{"formula": "trigonal Mg2ZnAs2", "sg": "#156", "xc": "HSE06 hybrid DFT", "calculated direct band gap [eV]": 1.46}
{"formula": "tetragonal Ba3GeO5", "sg": "#140", "xc": "HSE06 hybrid DFT", "calculated VBM–CBM gap [eV]": 4.55}
{"formula": "RuB2", "sg": "Pmmn", "xc": "DFT (PBEsol)", "ρ_calc [g cm⁻³]": 7.68, "energy above the convex hull of competing phases [meV per atom]": -14, "electronic DOS g(EF) [per eV per atom]": 0.20, "expt.": "density 7.567 g/cm³ (X-ray)"}
{"formula": "Y4Ni3Zn", "sg": "Pm", "case": "(10-2) surface, no spin", "xc": "r2SCAN meta-GGA", "surface formation energy [J/m2]": 1.18}
{"formula": "tetragonal ZnAs2", "sg": "#96", "xc": "r2SCAN meta-GGA", "V/N [Å^3/atom]": 23.3, "expt.": "ZnAs2 (P21/c): volume 23.29 Å³/atom (diffraction)"}
{"formula": "triclinic AgCo7Ge8Te8", "sg": "#1", "case": "(010) surface plane", "xc": "r2SCAN meta-GGA", "surface formation energy [J/m2]": 0.70}
{"formula": "Nb2W3Mo4", "sg": "I4/mmm", "xc": "r2SCAN meta-GGA", "B0 [GPa]": 264}
{"formula": "W3Mn3B4", "sg": "Amm2", "xc": "r2SCAN meta-GGA", "B0 [GPa]": 274}
{"formula": "orthorhombic Mg2GeO4", "sg": "#62", "xc": "a hybrid's calculation of manganese's light (HSE06 ΔSCF on r²SCAN+U's structure, scaled to measurement)", "Mn²⁺ photoluminescence (PL) energy [eV]": 1.908}
{"formula": "monoclinic Ge3As2P", "sg": "#12", "xc": "r2SCAN meta-GGA", "r2SCAN electronic dielectric constant": 10.20}
{"formula": "monoclinic Hf2V2C3", "sg": "#12", "case": "neutral Vac_C center, C-rich growth conditions", "xc": "r2SCAN meta-GGA", "ΔEf [eV]": 2.26}
{"formula": "hexagonal Ti24Ge8C17", "sg": "#187", "case": "non-spin-polarized", "xc": "r2SCAN meta-GGA", "ρ_calc [g cm⁻³]": 5.38, "cohesion energy [eV/atom]": 6.46, "electronic DOS g(EF) [per eV per atom]": 0.309}
{"formula": "monoclinic Ga2Al2GeO8", "sg": "#12", "xc": "HSE06 hybrid DFT", "calculated direct band gap [eV]": 5.03}
{"formula": "tetragonal FeRh4Ge2", "sg": "#139", "xc": "r2SCAN meta-GGA", "calculated VBM–CBM gap [eV]": 0.00}
{"formula": "rhombohedral Sm2Ga2Se", "sg": "#166", "xc": "r2SCAN meta-GGA", "formation energy per atom [eV/atom]": -1.38}
{"formula": "orthorhombic W2Si", "sg": "#70", "case": "(131) surface plane", "xc": "r2SCAN meta-GGA", "electron work function [eV]": 4.33}
{"formula": "triclinic Au3Sb(NO2)4(NO3)16", "sg": "#2", "case": "(11-1) surface plane", "xc": "r²SCAN+rVV10", "surface formation energy [J/m2]": 0.24}
{"formula": "NaSr3Zr4(AsO4)8", "sg": "P1", "xc": "r²SCANh", "remark": "the magnetic order is undecided", "net magnetization [μB/atom]": 0.02}
{"formula": "orthorhombic ThRu2P2", "sg": "#62", "xc": "the study of doping limits (r²SCAN+rVV10, against HSE06's band edges)", "n-type doping limit below the CBM [eV]": -0.202, "EF − EV at the p-type doping limit [eV]": -0.91}
{"formula": "monoclinic Al2Si2O7", "sg": "#15", "xc": "HSE06 hybrid DFT", "V/N [Å^3/atom]": 10.6}
{"formula": "orthorhombic Ba3SnO4", "sg": "#31", "xc": "HSE06 hybrid DFT", "calculated direct band gap [eV]": 3.58, "calculated band gap in the presence of spin-orbit coupling [eV]": 2.90}
{"formula": "Fe2Co5", "sg": "C2/m", "xc": "the RPA on formation and cohesion (on r²SCAN's orbitals)", "remark": "from ferromagnetic hcp Co", "RPA formation energy [eV/atom]": -0.04}
{"formula": "gamma-Sn3N4", "xc": "r²SCAN+rVV10", "V/N [Å^3/atom]": 13.1}
{"formula": "Nb3Te2", "sg": "I4/mmm", "xc": "r2SCAN meta-GGA", "formation energy per atom [eV/atom]": -0.41}
{"formula": "orthorhombic YAl2N3", "sg": "#36", "xc": "r2SCAN meta-GGA", "shear modulus of elasticity [GPa]": 82, "Young's modulus E [GPa]": 214}
{"formula": "hexagonal Dy2InSe", "sg": "#194", "xc": "r2SCAN meta-GGA", "formation energy per atom [eV/atom]": -1.26}
{"formula": "cubic MnFe14Ga", "sg": "#221", "xc": "r2SCAN meta-GGA", "V/N [Å^3/atom]": 12.0}
{"formula": "tetragonal LiSc2Au3", "sg": "#123", "xc": "r2SCAN meta-GGA", "V/N [Å^3/atom]": 17.9}
{"formula": "trigonal MgZn4S5", "sg": "#156", "xc": "HSE06 hybrid DFT", "calculated direct band gap [eV]": 3.50}
{"formula": "BiPtSe", "sg": "P213", "case": "(110) surface", "xc": "RPBE", "electron work function [eV]": 4.70}
{"formula": "Ag3TaTe4", "sg": "P-43m", "case": "(311) surface", "xc": "r2SCAN meta-GGA", "remark": "may be polar", "surface formation energy [J/m2]": 0.42}
{"formula": "beta-CsBiS2", "xc": "r2SCAN meta-GGA", "formation energy per atom [eV/atom]": -0.89}